Calculated properties

crystal & symmetry & system & method & remark & result & experimental value \\
\hline
ordered Ga₀.₂Al₀.₈P & Cm, no. 8 & +2% biaxial strain parallel to (001) & PBE0@PBE & - & calculated smallest direct gap 3.179 eV & - \\
L12 LuAl₃ & - & in the LuGa₃ lattice & PBE & doubtful & N(E) within ~0.2 eV of EF 0.353 states/eV per atom & - \\
Al₂O₃ (aluminum(III) oxide) & R3m, no. 160 & +2.4% uniaxial deformation along [0001], cell otherwise fixed & PBEsol & - & lowest zone-center optical phonon frequency (negative if imaginary) 218.8 cm⁻¹ & - \\
NbWMo₂Ge₈ & Pmmm, no. 47 & +2% uniaxial deformation along [100], cell otherwise fixed & PBEsol & - & N(E) within ~0.4 eV of EF 0.297 states/eV per atom; E_strain 5.161 meV per atom; applied uniaxial stress (σ > 0 for tension) 5.629 GPa & - \\
PbSnSSe & Pm, no. 6 & -1% biaxial strain parallel to (001) & GW (G₀W₀@PBE) & - & calculated smallest direct gap 1.026 eV & - \\
Sc3Ga2N5 & I4/mmm & - & PET-OMAD-S (machine-learned potential) & without LO-TO splitting & highest phonon wavenumber at q = 0 (without LO–TO splitting) 691 cm⁻¹ & - \\
Al₂CS & P3m1, no. 156 & -0.8% biaxial strain parallel to (112̄0) & HSE06 & - & calculated smallest direct gap 3.257 eV & - \\
MoGeSi & I4mm, no. 107 & (001)-plane biaxial strain: +1.5%, cell clamped out of plane & LDA & doubtful & N(E) within ~0.2 eV of EF 0.130 states/eV per atom & - \\
NiAg & Cmmm, no. 65 & - & PBE & doubtful & N(E) within ~0.2 eV of EF 0.997 states/eV per atom; near-EF spin polarization -52.02 % & - \\
AgCuGa & I4mm, no. 107 & - & PET-OMAD-S (machine-learned potential) & - & lowest zone-center optical phonon frequency (negative if imaginary) 117.1 cm⁻¹ & - \\
B₆N₅P & Cm, no. 8 & - & PBE & - & length of lattice vector a 10.02 Å; unit-cell edge length b 2.664 Å; lattice constant c 6.442 Å; ρ 3.334 g/cm³; mean nearest-neighbour distance 1.604 Å; interaxial angle β in the conventional cell 106.2 deg & - \\
LaBiGa₂O₆ & P3̄m1, no. 164 & - & SevenNet-0 (machine-learned potential) & without LO-TO splitting & highest phonon wavenumber at q = 0 (without LO–TO splitting) 659 cm⁻¹ & - \\
NiAl (nickel monoaluminide) & Amm2, no. 38 & Pm before optimization & EAM (force field) & - & volume per atom 14.1 Å³/atom & NiAl (Pm-3m): volume = 11.96 Å³/atom (diffraction) \\
DyPtBi & F-43m & +2.4% biaxial strain in the (001) plane & PBEsol & - & ρ 12.38 g/cm³; mean nearest-neighbour distance 2.913 Å; shortest Dy nearest-neighbour distance 2.913 Å; longest Dy bond length in the first coordination shell 2.913 Å; perpendicular strain ε⊥ along the (001) normal -2.014 % & - \\
CuCl & Pm-3m & - & PBE+D3(BJ) & - & ρ 5.278 g/cm³; mean nearest-neighbour distance 2.725 Å; length of lattice vector a 3.146 Å; minimum distance from Cu to any other atom 2.725 Å & CuCl (nantokite, F-43m): density = 4.14 g/cm³ (measured specific gravity) \\
CsCl-type rubidium chloride & - & +2.4% biaxial strain parallel to (110) & HSE06@PBE & - & calculated Eg 6.26 eV & unstrained RbCl (Fm-3m): band gap = 8.3 eV \\